compound & space group & system & method & remark & result & experimental value \\
\hline
Ir2CuZn & P4mm & - & vdW-DF2 & - & elastic constant C13 114.7 GPa; elastic constant C33 145.6 GPa; elastic constant C44 61.43 GPa; Poisson's ratio (Hill average) 0.315; longitudinal speed of sound in a polycrystal 3.957 km/s; transverse speed of sound in a polycrystal 2.058 km/s & - \\
CuRbO & I4/mmm & - & MACE-MPA-0 (machine-learned potential) & - & volume 23.0 Å³/atom & volume = 22.04 Å³/atom (diffraction) \\
CuNiLaSi & P63mc & on the lattice of SrNiCuSi & PBEsol & - & density of states within about 0.2 eV of the Fermi level 0.710 states/eV per atom & - \\
AuNb2C & R-3m & +0.5% biaxial strain in the (10-10) plane & HSE06 & - & volume 14.9 Å³/atom & - \\
AuLa2 & Fm-3m & - & SevenNet-0 (machine-learned potential) & - & longitudinal speed of sound in a polycrystal 2.631 km/s; transverse speed of sound in a polycrystal 0.937 km/s; elastic Debye temperature 98.03 K & - \\
SnIrScMg & F-43m & - & MS0 & - & energy of formation -0.59 eV/atom & - \\
Au4PdSc & C2/m & - & HSE06 & doubtful: it includes the strain energy of another functional's geometry & energy of formation -0.52 eV/atom & - \\
LaCuO3 & R-3c & +2.4% uniaxial strain along [11-20], other dimensions held & HSE06 & doubtful: the cells may differ in a second way, such as a distortion that only some of them made, so their differences needn't come from the stated change & density of states within about 0.2 eV of the Fermi level 0.104 states/eV per atom; energy relative to the unstrained cell -27.89 meV/atom; uniaxial stress, positive in tension -4.811 GPa & - \\
Lu2Ba3O6 & I4/mmm & - & PBEsol & - & lowest optical phonon at the zone centre (negative if imaginary) 50.49 cm⁻¹; mean electronic relative permittivity 4.328; long-wavelength refractive index (mean over directions) 2.080; birefringence (extraordinary less ordinary index) 0.065 & - \\
InLi2Ca & Fm-3m & on the lattice of CaAu2In & rSCAN & - & density of states within about 0.2 eV of the Fermi level 0.609 states/eV per atom; mean Fermi velocity 4.379 10⁵ m/s & - \\
FeTi4 & I4/m & - & EAM (force field) & - & volume 16.2 Å³/atom & - \\
LiMnCl6 & C2/m & - & r2SCAN+rVV10 & doubtful & hole mass (harmonic mean over directions) 2.035 m_e & - \\
CaGa2O4 (calcium gallate) & Fd-3m & - & LDA (VWN) & - & hole mass (harmonic mean over directions) 2.901 m_e & - \\
CdAgY4 & P4/mmm & - & r2SCAN & - & energy of formation -0.21 eV/atom & - \\
WPd3Cu2 & P4/mmm & - & MS-PBEl & - & energy of formation -0.09 eV/atom & - \\
AgB & I4/mmm & - & PBEsol & - & volume 13.9 Å³/atom & - \\
Hg3SSe2 & Imm2 & on the lattice of Cd3SSe2 & r2SCAN & - & mean distance to the nearest neighbour 2.582 Å; mean distance from the Hg site to its 4 nearest neighbours 2.620 Å & - \\
GaRu3NbTi & Amm2 & +1.5% uniaxial strain along [001] & HSEsol & - & volume 14.2 Å³/atom & - \\
SnAgPd2 & Fm-3m & - & PBEsol & - & volume 16.3 Å³/atom & - \\
GaAlAg2S2Te2 & P1 & - & r2SCAN+D3(BJ)+SOC & - & mean electron mass 0.16 m_e & - \\
Zn3Al & Pm-3m & - & r2SCAN+SOC & - & density of states within about 0.4 eV of the Fermi level 0.270 states/eV per atom & - \\
MgSr5O6 & C2/m & +2% biaxial strain in the (100) plane & LDA & - & volume 15.6 Å³/atom & - \\
HfNa2Rb2S4 & C222 & - & HLE17 & - & hole mass (harmonic mean over directions) 2.447 m_e & - \\
Y3InO & Pm-3m & on the lattice of Y3AlO & HSE12s & - & computed band gap 0.00 eV & - \\
LuLiC2O6 & R-3 & +2.4% uniaxial strain along [0001] & r2SCAN & - & computed band gap 5.24 eV & - \\
HOF & P212121 & at 4 GPa & vdW-DF-cx & without LO-TO splitting & top optical phonon 2886 cm-1 & - \\
La2Mg3Ba & P4/mmm & - & WC & - & volume 32.4 Å³/atom & - \\
Ca2NI & P63/mmc & +3% biaxial strain in the (10-10) plane & r2SCAN & - & volume 23.8 Å³/atom & - \\
AlInSc2N4 & P2/m & +2.4% uniaxial strain along [100] & r2SCAN & - & longest distance from In to its first shell of neighbours 2.305 Å; mean transverse strain -0.535 % & - \\
RhZrHf2 & P4/mmm & -0.8% uniaxial strain along [110] & SG4 & - & density of states within about 0.2 eV of the Fermi level 0.900 states/eV per atom; mean Fermi velocity 3.555 10⁵ m/s; energy relative to the unstrained cell 0.574 meV/atom; uniaxial stress, positive in tension -1.114 GPa & - \\
SrTiO3 (strontium titanate) & P21/m & - & r2SCAN & - & energy of formation -3.41 eV/atom & SrTiO3 (Pm-3m): formation enthalpy = -400.9 kcal/mol (298 K) \\
Ga2LiNaSe4 & I-4 & - & TASK & - & hole mass (harmonic mean over directions) 0.688 m_e & - \\